DFT results

Crystal & Symmetry & Method & Result & observed \\
\hline
K4BaSrO4 & P-3m1 & r2SCAN meta-GGA & formation energy -1.77 eV/atom & - \\
InReFe2 & Cmcm, No. 63 & r2SCAN meta-GGA & volume 16.1 Å³/atom & - \\
bismuth oxide (Bi2O3) & C2, No. 5 & r2SCAN meta-GGA & bulk modulus 34 GPa & Bi2O3 (alpha, monoclinic, P21/c): bulk modulus = 85.4 GPa (powder, 300 K, high-pressure synchrotron XRD) \\
Sn4NaK3O6 & R3, No. 146 & r2SCAN+rVV10 & shear modulus 21 GPa; Young's modulus 51 GPa & - \\
AgCu2TaTe4 & P-42m & HSE06 with spin-orbit coupling & calculated band gap 1.59 eV & - \\
V2Si4O13 & C2, No. 5 & r2SCAN+U & bulk modulus 53 GPa & - \\
ZnAg2SiSe4 & I-4, No. 82 & diffusion Monte Carlo on cohesion (with LDA's fixed nodes) & cohesive energy by diffusion Monte Carlo 3.15 eV per atom & - \\
Sn2AgNa3S6(131) & C2/m, No. 12 & r2SCAN+rVV10 & ionization energy 5.30 eV & - \\